Simulation summary

When hexagonal Nb<sub>3</sub>Se<sub>4</sub> (P6<sub>3</sub>/m, No. 176) is calculated with PET-MAD-S 1.6 (machine-learned potential), the cell volume per atom is 22.1 Å³ per atom. Experimentally, it has a volume of 21.48 Å³/atom (diffraction). We ran PBE+D3(BJ) on 2H-WSSe (sheared by +1.5% between the [1-100] and [11-20] axes) and found that its strain energy E<sub>s</sub> is 1.191 meV atom⁻¹ and its shear stress is 1.369 GPa. We ran HSE06@PBE on tetragonal HfSrN<sub>2</sub> (P4/nmm, No. 129) (under an applied pressure of 20 GPa) and found that its computed minimum direct band gap is 2.551 eV. When Ta2H (C2/m) is calculated with optB88-vdW, the cell volume per atom is 12.8 Å³ per atom. When a sheet of In2SeS (+1% uniaxial strain in its plane, at right angles to a shortest lattice vector) is calculated with PBE0@PBE, the VBM depth below vacuum is 6.97 eV. When orthorhombic Be<sub>3</sub>HgCdSe<sub>5</sub> (Imm2, No. 44) ([100] axis strained by +2.4%, remaining dimensions unchanged) is calculated with vdW-DF2, the computed minimum direct band gap is 1.275 eV. When an atomically thin sheet of HfSiTe (hafnium silicon telluride) (in-plane ε<sub>xx</sub> = ε<sub>yy</sub> = +0.5%) is calculated with optB88-vdW, the WF is 5.01 eV. When trigonal Pb<sub>2</sub>CaPSb (P3m1, No. 156) is calculated with LDA, the computed energy band gap is 0.00 eV.